According to PET-MAD-S 1.6 (machine-learned potential), KBaBi in F-43m, cubic has a ΔE_f of -0.92 eV per atom.

At the DFT (r2SCAN) level, SrPb4Se4S in Immm shows a ⟨ε_∞⟩ of 12.32 and an isotropically averaged refractive index n(λ → ∞) of 3.510.

At the r2SCAN+D4 level, BSiPN4 in R3 (+4.5% biaxial strain in the (10-10) plane) shows a minimum optical phonon frequency ω_min at the Γ point (imaginary modes negative) of 249.5 cm-1, a ⟨ε_∞⟩ of 3.642 and an isotropically averaged refractive index n(λ → ∞) of 1.908.

At the DFT (LDA) level, Cs4ZnP2 in R-3m, rhombohedral shows a directionally averaged hole effective mass (harmonic mean) of 0.919 m_0, a Voigt–Reuss–Hill shear modulus of 7.02 GPa, an E_VRH of 18.59 GPa, a C11 of 28.68 GPa, a C12 of 13.92 GPa and a C13 of 9.25 GPa.

According to DFT (r2SCAN), BaCaCdAg in Amm2 has a crystallographic density D_x of 4.874 g/cm³, an avg. NN distance r_NN of 3.130 Å, a unit-cell parameter a of 4.852 Å, a b lattice parameter of 4.418 Å, a lattice parameter c of 12.64 Å and a mean distance between the cadmium site and the 9 closest atoms of 3.324 Å.

According to DFT-PBEsol, β-WSnO4 has a V/N of 16.3 Å³/atom. In experiments on WSnO4 (Pnna), the volume is 13.65 Å³/atom (diffraction).

According to LAK, WH (tungsten monohydride) in P6_3/mmc, hexagonal (-1.5% biaxial strain in the (0001) plane) has a density of states within about 0.2 eV of the Fermi energy of 0.327 states/eV per atom, a Fermi velocity averaged over the Fermi surface of 4.949 10⁵ m/s, a ΔE vs. the undeformed cell of 8.045 meV per atom and a mean biaxial stress (tension positive) of -8.368 GPa.

At the DFT (r2SCAN) level, Al2Sn2Se3S in Fmm2 (remark: without LO-TO splitting) shows a highest phonon wavenumber at q = 0 (without LO–TO splitting) of 447 cm-1.

According to DFT (r2SCAN), Hf3Mo2WN6 in R32 has a V/N of 12.6 Å³/atom.

At the DFT (r2SCAN) level, SiC (silicon carbide) in I2_12_12_1, orthorhombic (+1% biaxial strain in the (001) plane) shows a unit-cell parameter a of 4.422 Å, a b lattice parameter of 4.521 Å, a lattice parameter c of 8.902 Å, a crystallographic density D_x of 2.993 g/cm³, an avg. NN distance r_NN of 1.811 Å and a d_min(Si–first shell) of 1.920 Å. In experiments on unstrained SiC (4-layer polytype, P63mc), the density is 3.21 g/cm³ (ceramic, sintered, mixed 4H/6H, powder with 0.6 wt% O).

According to PET-OMat-S (machine-learned potential), YAlSn in P-6m2, hexagonal (on the lattice of LaAlSn) (remark: without LO-TO splitting) has a highest phonon wavenumber at q = 0 (without LO–TO splitting) of 291 cm-1.

At the DFT-PBEsol level, ordered Rb0.5Li0.5Br in Immm, orthorhombic (-1.5% uniaxial strain along [100]) shows a minimum optical phonon frequency ω_min at the Γ point (imaginary modes negative) of 20.81 cm-1, a ⟨ε_∞⟩ of 2.825 and an isotropically averaged refractive index n(λ → ∞) of 1.681.

According to DFT-PBEsol, ordered Si0.5Ge0.5 in P-3m1, trigonal (+1.5% biaxial strain in the (0001) plane, other dimensions held) has a ΔE vs. the undeformed cell of 5.871 meV per atom and a mean biaxial stress (tension positive) of 2.886 GPa.

At the hybrid DFT (HSE06) level, CaLa2Au in R-3m, rhombohedral shows a C13 of 13.16 GPa, a C33 of 41.55 GPa, a C44 of 9.71 GPa, a Poisson's ratio from the Hill-averaged bulk and shear moduli of 0.368, a polycrystalline longitudinal elastic wave velocity v_l of 2.248 km s⁻¹ and an isotropic aggregate V_S of 1.029 km s⁻¹.

According to hybrid DFT (HSE06), LiRh6Si4 in P-6m2, hexagonal has a ΔE_f of -0.98 eV per atom.

According to DFT-PBEsol, InAl3N2As2 in P3m1, trigonal has a K_0 of 98 GPa.

According to SevenNet-l3i5 (machine-learned potential), Nb4B2SnAs in P-6m2, hexagonal (remark: without LO-TO splitting) has a highest phonon wavenumber at q = 0 (without LO–TO splitting) of 505 cm-1.

According to r2SCAN+D4, ordered Ga0.6Al0.4Sb in C2, monoclinic has a V/N of 28.8 Å³/atom.

At the DFT (r2SCAN) level, MgGaInSe2Te2 in C2 (remark: doubtful) shows a directionally averaged hole effective mass (harmonic mean) of 0.311 m_0.

According to hybrid DFT (HSE06), NiPdSi4 in P4/mmm, tetragonal has a V/N of 14.4 Å³/atom.

According to DFT (r2SCAN), CuSe2 (copper diselenide) in P6_3/mmc, hexagonal has a unit-cell parameter a of 3.838 Å, a lattice parameter c of 9.744 Å, a crystallographic density D_x of 5.918 g/cm³ and an avg. NN distance r_NN of 2.421 Å.

At the DFT (LDA) level, CdZn7S7Se in P3m1, trigonal (remark: doubtful: it includes the strain energy of another functional's geometry) shows a ΔE_f of -0.81 eV per atom.

According to HSE12s, CaNiZnSi2 in I-4m2, tetragonal has a minimum optical phonon frequency ω_min at the Γ point (imaginary modes negative) of 114.7 cm-1.

At the PBEsol+D3(BJ) level, MgSbSe2I in C2/m, monoclinic (+0.8% uniaxial strain along [100]) shows a computed minimum direct energy gap of 1.237 eV.